Calculated properties

crystal  symmetry  case  measured  method  remark  result
PbMgFeH6  F-43m  at 12 GPa  -  HSEsol  -  computed minimum direct energy gap 2.065 eV
low quartz (silica)  -  -  SiO2 (amorphous): electron mass 0.5 m_e (film, tunnelling effective mass, thermally grown thin oxide, Fowler-Nordheim tunnelling)  PBEsol+D3(BJ)  -  CBM effective mass 0.83 m0
tetragonal KLaTi₂O₆  P4/mmm, tetragonal  keeping the KLaHf₂O₆ lattice  -  AM05  doubtful  orientationally averaged effective hole mass (harmonic average) 1.569 m0
tetragonal Ba₂SrHf₃O₉  P4/mmm, tetragonal  -  -  r2SCAN meta-GGA  -  computed minimum direct energy gap 4.468 eV
cubic potassium niobate  Pm3̄m, cubic  -  -  WC  doubtful  orientationally averaged effective hole mass (harmonic average) 1.457 m0
cubic Ag2O  Pn-3m  -0.8% uniaxial strain along [110]  unstrained Ag2O (Pn-3m): volume 17.50 Å³/atom (diffraction)  PET-OMat-S (machine-learned potential)  -  mean atomic volume 18.6 A^3/atom
columbite titanium dioxide  -  +1.6% uniaxial strain parallel to [001]  TiO2 (Pbcn): band gap 3.18 eV (powder, nanostructure, valence-loss EELS and UV-VIS diffuse reflectance)  HSE06 hybrid DFT  -  computed energy gap 3.93 eV
Sn2Ti2S7Se  P3m1  -  -  PBE+D3(BJ)  -  mass per unit volume 4.355 g/cm3; mean nearest-neighbour distance 2.534 angstrom; a-axis lattice constant 3.483 angstrom; c-axis length 23.11 angstrom; mean Ti-site bond distance (CN = 6) 2.496 angstrom
trigonal ordered Mg₀.₂₅Zn₀.₇₅O  P3m1, trigonal  -2% uniaxial strain parallel to [0001]  -  PET-MAD-S 1.6 (machine-learned potential)  -  mean atomic volume 11.7 A^3/atom
molybdenum diselenide  -  sheet  -  MS2  -  CBM depth below vacuum 3.95 eV
rhombohedral Mn₂PBr  R3m, rhombohedral  -  -  DFT-LDA  -  magnetic moment per atom 0.52 μB per atom
tetragonal HfTaSi₂  P4/mmm, tetragonal  -  -  MACE-MPA-0 (machine-learned potential)  -  C44 39.53 GPa; Poisson's ratio (Voigt–Reuss–Hill average) 0.266; isotropic aggregate VP 4.823 km/s; polycrystalline shear wave velocity 2.723 km/s; Debye temperature ΘD from the average sound velocity 345.8 K
monoclinic TiMo₂SnS₈  C2/m, monoclinic  -  -  MACE-MPA-0 (machine-learned potential)  -  mean atomic volume 20.6 A^3/atom
tetragonal ordered Sc₀.₂₅Ga₀.₂₅Al₀.₅N  P4̄2m, tetragonal  -  -  r2SCAN meta-GGA  -  E_f -1.39 eV atom⁻¹
orthorhombic ordered Hf₀.₅Zr₀.₅MoN₂  Pmm2, orthorhombic  ordered, space group Pmm2, 62% unlike pairs  -  DFT (PBEsol)  -  a-axis lattice constant 2.986 angstrom; cell length b 5.491 angstrom; c-axis length 5.184 angstrom; mass per unit volume 10.12 g/cm3; mean nearest-neighbour distance 2.193 angstrom
orthorhombic TlGaSTe  Fmmm, orthorhombic  under an applied pressure of 1 GPa  -  r2SCAN meta-GGA  -  density of electronic states g(E) within roughly 0.2 eV on either side of the Fermi level 0.223 states/eV per atom